DFT-r2SCAN predicts that Sr2CN2F2 (P-3m1) (-0.5% uniaxial strain along [1-100]) has a cell volume per atom of 16.8 A^3/atom.
HISS predicts that PdRuSi2 (Pmc21) has a cell volume per atom of 13.6 A^3/atom.
MACE-MPA-0 (machine-learned potential) gives Al3Sr2Zn (R-3m) a cell volume per atom of 23.2 A^3/atom.
DFT-r2SCAN predicts that GaSnTi4 (P-6m2) has a cell volume per atom of 17.1 A^3/atom.
HISS+SOC gives Ag2ZnSnS4 (silver zinc tin sulfide) (Pc) a cell volume per atom of 23.0 A^3/atom.
DFT-PBEsol gives CuTe4Zn3 (P-43m) a cell volume per atom of 26.8 A^3/atom.
HSE06+D3(BJ) gives Hf3S4Te2 (C2/m) (-2% biaxial strain in the (100) plane) a cell volume per atom of 23.9 A^3/atom.
Experimentally, ZnO (P63mc) has a volume of 11.80 Å³/atom (diffraction). HISS gives ZnO (zinc(II) oxide) (F-43m) a cell volume per atom of 11.7 A^3/atom.